Calculated properties

compound, space group, functional, mean atomic volume [Å3/atom], experiment
CdCu₂SiS₄, "P4̄2m, no. 111", HSE06, 20, CdCu2SiS4 (Pmn21): volume 19.24 Å³/atom (diffraction)